{"formula": "A15 Ta3Ge", "sg": "Pm-3n", "xc": "r2SCAN+rVV10", "theoretical bandgap [eV]": 0.00, "experimental value": "band gap = 0 eV (A15 (Cr3Si type), a metal, no gap)"}
{"formula": "H6K2RuSn", "sg": "Fm-3m", "xc": "HSE06", "theoretical bandgap [eV]": 1.25}
{"formula": "As4B2O17Si4", "sg": "Cm", "xc": "HSE06", "theoretical bandgap [eV]": 5.37}
{"formula": "KPaF6 (potassium hexafluoroprotactinate(V))", "sg": "R-3", "xc": "HSE06", "theoretical bandgap [eV]": 6.69}
{"formula": "LiP2SbSe6", "sg": "R-3", "xc": "r2SCAN", "theoretical bandgap [eV]": 1.62}
{"formula": "NiAs-type platinum monobismuthide", "xc": "r2SCAN", "theoretical bandgap [eV]": 0.00, "experimental value": "band gap = 0 eV (B8_1, a metal, no gap)"}
{"formula": "CdSiSe2S", "sg": "P42/mnm", "xc": "HSE06", "theoretical bandgap [eV]": 3.17}
{"formula": "Tl2O (thallous oxide)", "sg": "P42/mnm", "xc": "HSE06", "theoretical bandgap [eV]": 0.74}
{"formula": "BiO3Zn", "sg": "R-3", "case": "non-spin-polarized", "xc": "r2SCAN", "theoretical bandgap [eV]": 0.99}
{"formula": "Na2O3Pb2", "sg": "I213", "xc": "G0W0 with spin-orbit coupling", "theoretical bandgap [eV]": 1.81}
{"formula": "F6Ra2Zn", "sg": "Fm-3m", "xc": "r2SCAN", "theoretical bandgap [eV]": 5.89}
{"formula": "C7Lu5Re2", "sg": "Cmmm", "xc": "r2SCAN", "theoretical bandgap [eV]": 0.00}
{"formula": "Cl3InMg", "sg": "R-3c", "xc": "HSE06", "theoretical bandgap [eV]": 4.30}
{"formula": "L12 Rh3Th", "xc": "r2SCAN", "theoretical bandgap [eV]": 0.00, "experimental value": "band gap = 0 eV (AuCu3 type, metallic, no gap)"}
{"formula": "LaNbO4 (lanthanum orthoniobate)", "sg": "I41/a", "xc": "PBE0", "theoretical bandgap [eV]": 6.65, "experimental value": "LaNbO4 (C2/c): optical gap = 4.35 eV (from a fit that allows for excitons, at an unstated temperature, by diffuse reflectance, on a powder)"}
{"formula": "Os2Al2Si", "sg": "I4/mmm", "xc": "r2SCAN", "theoretical bandgap [eV]": 0.00}
{"formula": "Cu2ZnSiSe4", "sg": "I-4", "xc": "HSE06", "theoretical bandgap [eV]": 1.97, "experimental value": "Cu2ZnSiSe4 (orthorhombic, wurtzite-derived, Pmn21): band gap = 2.2 eV"}
{"formula": "F3LiNa2", "sg": "C2/m", "xc": "HSE06", "theoretical bandgap [eV]": 9.19}
{"formula": "Li3MgSn4", "sg": "P4/mmm", "xc": "PBEsol", "theoretical bandgap [eV]": 0.00}
{"formula": "Ba10O25V6", "sg": "P-6", "xc": "r2SCAN", "theoretical bandgap [eV]": 2.62}
{"formula": "BeNH (beryllium imide)", "sg": "P4/nmm", "xc": "HSE06", "theoretical bandgap [eV]": 4.87}
{"formula": "H2LiNSr2", "sg": "Pnma", "xc": "HSE06", "theoretical bandgap [eV]": 2.37}
{"formula": "InSbS2", "sg": "Pc", "xc": "r2SCAN", "theoretical bandgap [eV]": 0.65}
{"formula": "BeCdO6Si2", "sg": "C222", "xc": "r2SCAN", "theoretical bandgap [eV]": 3.95}